Computed values

[PBE] trigonal Al₂InN₃ (P-3m1): frequency of the lowest Γ-point optical mode (negative values denote imaginary frequencies) = 148.4 cm^-1, average electronic part of the relative permittivity = 6.741, mean long-wavelength refractive index = 2.596, birefringence (ne − no) = 0.115
[revTPSS] orthorhombic Ti₂NbVSi₄ (Pmmm): density of states within about 0.2 eV of the Fermi energy = 0.547 states/eV per atom
[PBEsol] defect chalcopyrite HgAl₂Se₄ (I-4): frequency of the lowest Γ-point optical mode (negative values denote imaginary frequencies) = 50.03 cm^-1, average electronic part of the relative permittivity = 7.470, mean long-wavelength refractive index = 2.733
[PBE] rhombohedral Zn₂SnGeO₆ (R3): calculated energy gap = 1.2 eV
[PBE] trigonal In₆SbAs₂P₃ (P31m), +2% biaxial strain in the (0001) plane, other dimensions held: mean distance to the closest neighbouring atom = 2.657 Å, d_min(As–first shell) = 2.676 Å, maximum first-shell bond length around arsenic = 2.719 Å
[PBEsol] rhombohedral CuSnO₃ (R32): E_form = -1.2 eV/atom
[rVV10] monoclinic Li₅TaO₅ (C2/m), +1.5% uniaxial strain along [100]: strain energy = 0.819 meV/atom, σ_uniaxial (tensile > 0) = 2.043 GPa
[MEAM (force field)] CoPd (R-3m): volume = 13 Å³/atom
[PBE+D4] InGaAl3P5 (Imm2): average electron effective mass = 0.37 m₀
[rev-vdW-DF2] trigonal Ge₂Sb₂Te₅, -3% biaxial strain in the (0001) plane: strain energy = 15.09 meV/atom, mean biaxial stress (tension positive) = -2.542 GPa
[PBE] TiSiO4 (F-43m), -1.5% biaxial strain in the (001) plane: volume = 21 Å³/atom
[vdW-DF-cx] orthorhombic BaSrZr₂O₆ (Pmm2) (remark: doubtful): hole conductivity effective mass (directional harmonic mean) = 1.216 m₀
[rev-vdW-DF2] monoclinic Sn₂Ge₂SSe₃ (Pm), +2.4% uniaxial strain along [100]: unit-cell parameter a = 4.472 Å, cell length b = 3.976 Å, c = 11.32 Å, crystallographic density Dx = 5.375 g/cm³, mean distance to the closest neighbouring atom = 2.604 Å, d_min(Ge–first shell) = 2.445 Å
[PBE+D3(BJ)] zinc-blende GaAs (F-43m), +1.5% biaxial strain in the (001) plane (remark: without LO-TO splitting): highest-frequency Γ mode without LO–TO splitting = 272 cm^-1; vs experimental value: unstrained GaAs (F-43m): highest zone-centre phonon 269 cm⁻¹ (far-infrared ellipsometry)
[PET-OMAD-S (machine-learned potential)] InGaAlN3 (Cc), -0.8% uniaxial strain along [010]: strain energy = 0.537 meV/atom, σ_uniaxial (tensile > 0) = -1.777 GPa
[GFN1-xTB (tight binding)] cubic RuW₇ (Im-3m), -0.8% uniaxial strain along [111]: volume = 17 Å³/atom